We ran MACE-MPA-0 (machine-learned potential) on Mo<sub>2</sub>N<sub>5</sub>Ti<sub>3</sub> (#139) and found that its volume per atom is 9.8 Å^3/atom. When SiSn<sub>9</sub> (#160) is calculated with GGA-PBEsol, the volume per atom is 33.3 Å^3/atom. We ran GGA-PBEsol on MgO<sub>2</sub>Zn (#8) and found that its volume per atom is 11.8 Å^3/atom. When BiAlO3 (R3m) is calculated with GGA-PBEsol, the volume per atom is 11.2 Å^3/atom. We ran MACE-MPA-0+D3(BJ) (machine-learned potential) on w-BN (#186) (uniaxially strained by -1.5% along [0001]) and found that its volume per atom is 5.7 Å^3/atom. In the lab, unstrained BN (F-43m) shows a volume of 5.91 Å³/atom (diffraction). When ZrTaC2 (P4/mmm) is calculated with GGA-PBEsol, the volume per atom is 11.7 Å^3/atom. When Mo3NbS5Se3 (P3m1) is calculated with GFN1-xTB (tight binding) (remark: doubtful: it relaxed to a cell whose proportions differ from the given one's by over 8%), the volume per atom is 18.1 Å^3/atom. When Hg<sub>6</sub>LuY (#166) is calculated with MACE-MPA-0 (machine-learned potential), the volume per atom is 23.4 Å^3/atom. We ran revTPSS on Al<sub>3</sub>As<sub>3</sub>In<sub>2</sub>P<sub>2</sub> (#44) and found that its volume per atom is 24.0 Å^3/atom. When MoO<sub>6</sub>W (#4) (under biaxial strain of -2% in the (001) plane) is calculated with GGA-PBE, the volume per atom is 14.2 Å^3/atom. We ran GGA-PBEsol on GeO<sub>6</sub>SnZr<sub>2</sub> (#123) (at p = 4 GPa) and found that its volume per atom is 13.6 Å^3/atom. We ran PBE+D3(BJ) on AlAsBN (#187) (at p = 3 GPa) and found that its volume per atom is 13.8 Å^3/atom. We ran PET-OMat-S (machine-learned potential) on KCd4P3 (R-3m) and found that its volume per atom is 25.3 Å^3/atom. In the lab, KCd4P3 (R-3m) shows a volume of 24.20 Å³/atom (200 K, diffraction). When CdMgSe<sub>2</sub> (#156) is calculated with PET-OMat-S (machine-learned potential), the volume per atom is 28.4 Å^3/atom. When N<sub>4</sub>NbTa<sub>2</sub>V (#156) (at p = 1.5 GPa) is calculated with r²SCAN, the volume per atom is 12.3 Å^3/atom. When Ge<sub>2</sub>Si<sub>2</sub>TaTi<sub>3</sub> (#47) (under biaxial strain of -3% in the (100) plane) is calculated with GGA-PBE, the volume per atom is 15.3 Å^3/atom. We ran MACE-MPA-0 (machine-learned potential) on Al<sub>4</sub>AuPd (#166) (at p = 10 GPa) and found that its volume per atom is 16.7 Å^3/atom. We ran SevenNet-l3i5 (machine-learned potential) on O<sub>4</sub>ScTa (#115) and found that its volume per atom is 10.8 Å^3/atom. When HfS<sub>4</sub>Sn (#65) (uniaxially strained by -0.75% along [100]) is calculated with GGA-PBEsol, the volume per atom is 22.4 Å^3/atom. We ran GGA-PBEsol on La<sub>2</sub>O<sub>7</sub>Ti<sub>2</sub> pyrochlore and found that its volume per atom is 12.7 Å^3/atom. In the lab, La2O7Ti2 (P21) shows a volume of 12.65 Å³/atom (diffraction). When PtPdSi2 (Pmn21) (-1.5% uniaxial strain along [100]) is calculated with GGA-PBE, the volume per atom is 15.2 Å^3/atom. When GeS<sub>6</sub>Sr<sub>2</sub>Zr (#164) (at p = 4.5 GPa) is calculated with PET-OMat-S (machine-learned potential), the volume per atom is 21.7 Å^3/atom. When CoPtNi2Si4 (P21/m) (-1.6% biaxial strain in the (001) plane) is calculated with GGA-PBE, the volume per atom is 12.7 Å^3/atom. When cubic BaTiO3 (Pm-3m) (+2% biaxial strain in the (001) plane) is calculated with GGA-PBE, the volume per atom is 13.5 Å^3/atom. In experiments on unstrained BaTiO3 (Pm-3m), the volume is 12.87 Å³/atom (diffraction). We ran PBE+D3(BJ) on S<sub>3</sub>SeSnV (#11) and found that its volume per atom is 20.4 Å^3/atom. We ran rVV10 on rock-salt GeTe and found that its volume per atom is 28.3 Å^3/atom. Experiment gives it a volume of 27.16 Å³/atom (diffraction). We ran r²SCAN on Cd<sub>5</sub>HgS<sub>3</sub>Te<sub>3</sub> (#156) and found that its volume per atom is 30.3 Å^3/atom. We ran r²SCAN on Ti2Te3 (P-31c) (-1.6% uniaxial strain along [0001]) and found that its volume per atom is 25.2 Å^3/atom. When MoO<sub>12</sub>W<sub>3</sub> (#75) is calculated with PET-MAD-S 1.6 (machine-learned potential), the volume per atom is 13.6 Å^3/atom. When As<sub>2</sub>BeGe (#160) is calculated with PET-MAD-S 1.6 (machine-learned potential), the volume per atom is 20.0 Å^3/atom. When AgSbSeTe (#156) (under biaxial strain of +2% in the (0001) plane) is calculated with MACE-MPA-0 (machine-learned potential), the volume per atom is 27.7 Å^3/atom. When Si<sub>4</sub>Ti<sub>3</sub>Zr (#47) is calculated with r²SCAN, the volume per atom is 15.3 Å^3/atom.